Ba$_3$SrNb$_2$O$_9$ in P6$_3$/mmc was studied in SevenNet-l3i5 (machine-learned potential), where its volume equals 17.3 Å³/atom. Measurements on it find a volume of 16.33 Å³/atom (diffraction).

Al$_8$N$_2$P$_4$SbAs in Amm2 was studied in HSE06 hybrid DFT, where its density of states within about 0.4 eV of the Fermi level equals 0.026 states/eV per atom.

Within r2SCAN+D3(BJ), 1T-TaS$_2$ (ε = -2.25% along [11$\bar{2}$0], all other strain components zero) is found to have a density of states within about 0.2 eV of the Fermi level of 0.466 states/eV per atom, a mean Fermi velocity of 5.625 10⁵ m/s, an energy relative to the unstrained cell of 5.865 meV/atom and a uniaxial stress, positive in tension of -4.357 GPa.

Within r2SCAN meta-GGA, Cd$_3$Sn$_2$SeTe$_4$ in Imm2 is found to have a volume of 28.7 Å³/atom.